Task: estimate the DFT (PBE) result for FeNiB in Amm2 (uniaxially strained by +1% along [001]).
Answer: a 4.208 Å, b lattice parameter 7.082 Å, c-axis lattice parameter 7.198 Å, crystal density 7.764 g/cm3, average nearest-neighbor distance 2.131 Å and min. Fe–1NN distance 2.149 Å

Task: estimate the DFT (PBE) result for PbTiSb2 in R3m (uniaxially strained by -2.4% along [0001]).
Answer: a 4.672 Å, c-axis lattice parameter 23.09 Å, crystal density 5.691 g/cm3, average nearest-neighbor distance 2.748 Å, min. Sb–1NN distance 2.607 Å and maximum distance from Sb to its first-shell neighbors 2.742 Å

Task: estimate the DFT (PBEsol) result for NaInZnO2 in I4mm (7.5 GPa).
Answer: a 3.354 Å, c-axis lattice parameter 11.45 Å, crystal density 6.064 g/cm3, average nearest-neighbor distance 1.965 Å and average distance from the In site to its 5 nearest neighbors 2.327 Å

Q: What does r2SCAN meta-GGA give for NbWAl10 in R-3 (+2% uniaxial strain along [0001])?
A: The a is 4.924 Å, the c-axis lattice parameter is 26.88 Å, the crystal density is 4.824 g/cm3, the average nearest-neighbor distance is 2.737 Å, the min. Al–1NN distance is 2.726 Å and the maximum distance from Al to its first-shell neighbors is 2.890 Å.

Task: estimate the PBE+D3(BJ) result for Mo3ReS8 in P-6m2.
Answer: a 3.146 Å, c-axis lattice parameter 23.99 Å, crystal density 5.899 g/cm3 and average nearest-neighbor distance 2.398 Å

Task: estimate the PBE+U result for Ni2B2O5 in P-1.
Answer: a 3.120 Å, b lattice parameter 6.248 Å and c-axis lattice parameter 9.180 Å

Q: What does DFT (PBEsol) give for C40 NbSi2 in P6422?
A: The a is 4.771 Å, the c-axis lattice parameter is 6.572 Å, the crystal density is 5.731 g/cm3, the average nearest-neighbor distance is 2.573 Å and the shortest interatomic distance involving Nb is 2.604 Å.
Experiment gives it a = 4.795, c = 6.589 Å (CrSi2 type) and a density of 5.69 g/cm³.

Task: estimate the DFT (PBEsol) result for hcp Tc in P63/mmc (at 5 GPa).
Answer: a 2.709 Å, c-axis lattice parameter 4.330 Å, crystal density 11.81 g/cm3, average nearest-neighbor distance 2.671 Å, min. Tc–1NN distance 2.671 Å and maximum distance from Tc to its first-shell neighbors 2.709 Å
In the lab, Tc (P63/mmc) at ambient pressure shows a = 2.741, c = 4.399 Å. In the lab, Tc (hexagonal, P63/mmc) at ambient pressure shows a density of 11.5 g/cm³ (293.15 K).

Q: What does DFT (PBE) give for BaMgC2O6 in R-3m (+1.5% biaxial strain in the (10-10) plane)?
A: The a is 5.066 Å, the c-axis lattice parameter is 17.12 Å, the crystal density is 3.645 g/cm3, the average nearest-neighbor distance is 1.542 Å, the min. Ba–1NN distance is 2.975 Å and the maximum distance from Ba to its first-shell neighbors is 3.358 Å.
Experiment gives unstrained BaMgC2O6 (R-3m) a = 5.022, c = 16.752 Å (X-ray diffraction). Experiment gives unstrained BaMgC2O6 (norsethite, R32) a density of 3.837 g/cm³.

Task: estimate the DFT (PBE) result for ordered Ga0.75Al0.25N in P-43m (uniaxially strained by +1% along [111]).
Answer: a 4.522 Å, crystal density 5.248 g/cm3, average nearest-neighbor distance 1.934 Å, min. N–1NN distance 1.910 Å, maximum distance from N to its first-shell neighbors 1.981 Å and average Poisson strain -0.158 %

Task: estimate the DFT (PBE) result for Mn3Co20B6 in Fm-3m.
Answer: a 10.44 Å

Q: What does r2SCAN meta-GGA give for In3Ga2AlP6 in Cm?
A: The a is 13.37 Å, the b lattice parameter is 4.016 Å, the c-axis lattice parameter is 11.36 Å, the crystal density is 4.199 g/cm3, the average nearest-neighbor distance is 2.409 Å and the conventional-cell β is 115.4 °.

Q: What does DFT-LDA give for Ba2SrCaTi4O12 in I4/mmm (+2% biaxial strain in the (110) plane)?
A: The a is 5.511 Å, the c-axis lattice parameter is 15.82 Å, the crystal density is 5.434 g/cm3, the average nearest-neighbor distance is 2.100 Å, the min. Ti–1NN distance is 1.917 Å and the maximum distance from Ti to its first-shell neighbors is 2.032 Å.

Q: What does PBE+D3(BJ) give for ordered W0.5Mo0.5Se2 in P-6m2 (biaxial ε∥ = +2.25%, (0001) plane)?
A: The a is 3.350 Å, the c-axis lattice parameter is 12.63 Å, the crystal density is 8.057 g/cm3, the average nearest-neighbor distance is 2.545 Å, the min. W–1NN distance is 2.548 Å and the maximum distance from W to its first-shell neighbors is 2.548 Å.

Q: What does DFT (PBE) give for AgAuCu3Al5 in Cm (biaxial ε∥ = -2%, (100) plane)?
A: The a is 12.39 Å, the b lattice parameter is 4.100 Å, the c-axis lattice parameter is 7.211 Å, the crystal density is 6.873 g/cm3, the average nearest-neighbor distance is 2.492 Å and the min. Al–1NN distance is 2.409 Å.

Q: What does DFT (PBE) give for Ho3Ni7C2 in R-3m?
A: The a is 5.094 Å and the c-axis lattice parameter is 20.86 Å.